How well do first-principles methods describe C12H7ClFN3 (P-1)?

Volume
- calculated, r²SCAN+rVV10: 10.38 Å³/atom
- measured: 11.15 Å³/atom (293 K, diffraction)